Simulation summary

Q: What does LDA give for monoclinic diphosphorus triselenide (P2_1/m, No. 11)?
A: The cell volume per atom is 20.7 Å^3/atom.

Q: What does HSE06 give for trigonal Pd2AgS3 (P-3m1, No. 164)?
A: The theoretical energy gap is 0.69 eV.

Q: What does rev-vdW-DF2 give for r-BN (R3m) (+3% uniaxial strain along [11-20])?
A: The energy relative to the unstrained structure is 19.71 meV atom⁻¹ and the applied uniaxial stress (σ > 0 for tension) is 23.58 GPa.

Task: estimate the PET-OMAD-S (machine-learned potential) result for CaHg2Cd2S5 (Imm2).
Answer: ΔE_f -0.70 eV/atom

Task: estimate the SevenNet-l3i5 (machine-learned potential) result for SrZnO2 (P3121).
Answer: C44 30.45 GPa, maximum zone-centre phonon frequency ω_max of the modelled cell 592.4 cm⁻¹, isotropic Poisson ratio (VRH) 0.354, polycrystalline longitudinal sound velocity 5.152 km s⁻¹, aggregate shear-wave velocity V_S 2.448 km s⁻¹ and elastic-constant Debye temperature T_D 326.6 K

Task: estimate the AM05 result for NaBeSb (P-6m2).
Answer: ΔE_f -0.10 eV/atom

Q: What does LDA give for rhombohedral La2PtSe (R-3m, No. 166)?
A: The ΔE_f is -1.50 eV/atom.

Task: estimate the r2SCAN result for tetragonal Mg8Cu2AlZn (P422, No. 89).
Answer: lowest zone-centre optic mode frequency (negative when imaginary) 102.5 cm⁻¹

Task: estimate the SevenNet-0 (machine-learned potential) result for tetragonal Mg3Sc4Ru (P4/mmm, No. 123) (remark: doubtful: it relaxed to a cell whose proportions differ from the given one's by over 8%).
Answer: ΔE_f -0.23 eV/atom

Task: estimate the r2SCAN result for orthorhombic ordered Rb0.5Li0.5Cl (Cmcm, No. 63).
Answer: theoretical minimum direct band gap 5.907 eV

Experimentally, In2Ge2O7 (C2/m) has a band gap of 4.43 eV.
Q: What does HISS give for monoclinic indium digermanate?
A: The theoretical minimum direct band gap is 5.201 eV.

Q: What does HSE06 give for Rh2In3 (P-3m1) (-2.4% uniaxial strain along [0001], other dimensions held)?
A: The theoretical energy gap is 0.00 eV.

Q: What does SOGGA give for orthorhombic Sc4AgAl3 (Pmmm, No. 47)?
A: The cell volume per atom is 19.0 Å^3/atom.

Q: What does PBEsol give for Mn2Co3In (Cmmm)?
A: The polycrystalline longitudinal sound velocity is 5.924 km s⁻¹, the aggregate shear-wave velocity V_S is 3.188 km s⁻¹ and the elastic-constant Debye temperature T_D is 460.4 K.

Q: What does PBEsol give for orthorhombic CoNiGeSi (Pmn2_1, No. 31)?
A: The lowest zone-centre optic mode frequency (negative when imaginary) is 123.8 cm⁻¹.

In experiments on unstrained SnSe (orthorhombic layered, Pnma), the smallest direct gap is 1.06 eV (single crystal, 300 K, spectroscopic ellipsometry).
Task: estimate the r2SCANh result for α-tin(II) selenide (Pnma, No. 62) (under +2.25% shear between [010] and [100]) (remark: doubtful: the cell may not be fully relaxed).
Answer: theoretical minimum direct band gap 1.557 eV

Task: estimate the PBEsol result for tetragonal silicon(IV) sulfide (I-42d, No. 122) (+1.6% (001) biaxial strain, out-of-plane dimension fixed).
Answer: lowest zone-centre optic mode frequency (negative when imaginary) 110.8 cm⁻¹

Task: estimate the optB86b-vdW result for rhombohedral Ti4Rh (R-3m, No. 166).
Answer: ΔE_f -0.38 eV/atom

Q: What does HSE06 give for monoclinic Na2LaBiS4 (P2/m, No. 10) (+1.5% uniaxial strain parallel to [100])?
A: The theoretical energy gap is 2.60 eV.

Q: What does LDA give for CmCo2 (Fd-3m) (on the lattice of CmPt2)?
A: The density of states N(E) averaged over approximately E_F ± 0.2 eV is 1.604 states/eV per atom, the spin polarization P close to the Fermi level is -75.03 % and the largest single-site spin moment (m_max) is 6.452 μ_B.

Task: estimate the rev-vdW-DF2 result for tetragonal TiAgAu (I4mm, No. 107) (at the lattice parameters of TiPtAu).
Answer: total magnetic moment per atom 0.13 Bohr magnetons per atom

Task: estimate the MS0 result for Ag2ZnPbS4 (I-4) (remark: doubtful: it includes the strain energy of another functional's geometry).
Answer: ΔE_f -0.26 eV/atom

Measurements on SnTe (Fm-3m) find a formation enthalpy of -61.3 kJ/mol (298 K).
Task: estimate the LAK result for trigonal tin monotelluride (P3m1, No. 156) (remark: doubtful: it includes the strain energy of another functional's geometry).
Answer: ΔE_f -0.14 eV/atom

Task: estimate the r2SCAN result for Rb3ClBr2 (P-3m1) (at 0.5 GPa).
Answer: a-axis length 4.772 Å, unit cell dimension c 11.70 Å, theoretical density 3.251 g/cm3, avg. NN distance r_NN 3.358 Å and ⟨d⟩ from the Rb site to its 6 NNs 3.376 Å

Q: What does HSE06 give for NbMoN (P4/nmm)?
A: The bulk modulus K is 322 GPa.

Q: What does PBEsol give for KAgMgS2 (P2/c)?
A: The static ε_r is 11.1.

Task: estimate the PET-OMat-S (machine-learned potential) result for rhombohedral GaAl2B2As5 (R3m, No. 160).
Answer: cell volume per atom 19.7 Å^3/atom

Task: estimate the LDA result for Rb2LiAlH6 (P-3m1).
Answer: theoretical energy gap 2.05 eV

Q: What does LDA give for trigonal CuPd (P3m1, No. 156)?
A: The density of states N(E) averaged over approximately E_F ± 0.2 eV is 0.559 states/eV per atom and the average band velocity magnitude at E_F is 5.502 10⁵ m/s.

Q: What does optPBE-vdW give for tetragonal LaC (I4/mmm, No. 139)?
A: The cell volume per atom is 20.4 Å^3/atom.

As measured, GeO2 (P42/mnm) has a volume of 9.26 Å³/atom (diffraction).
Task: estimate the MACE-MPA-0 (machine-learned potential) result for pyrite-type germanium oxide.
Answer: cell volume per atom 9.0 Å^3/atom

Task: estimate the SevenNet-0 (machine-learned potential) result for tetragonal Zr2Pd3Ag (P4mm, No. 99).
Answer: cell volume per atom 18.0 Å^3/atom